1. SnTe [No. 194]: M06-SX calculated bandgap energy 0.00 eV; vs experiment: SnTe (rock salt, Fm-3m): band gap = 0.18 eV
2. NiCoLa2 [No. 187], superlattice with a 2 + 2 repeat: MVS calculated bandgap energy 0.00 eV
3. TiCd [P4/nmm]: hybrid DFT (HSE06) calculated bandgap energy 0.00 eV
4. ScYN2 [No. 123], superlattice with a 3 + 3 repeat: DFT-PBEsol calculated bandgap energy 0.00 eV
5. ZnMgS2 [No. 156], superlattice with a 2 + 2 repeat: HISS calculated bandgap energy 4.27 eV
6. BiZn2CdSb [No. 156], superlattice with a 1 + 1 repeat: rSCAN calculated bandgap energy 0.00 eV
7. AuCr3 [No. 223]: WC calculated bandgap energy 0.00 eV
8. BaSrMgZnN [Pmmm], 1 + 1 superlattice: DFT (r2SCAN) calculated bandgap energy 0.00 eV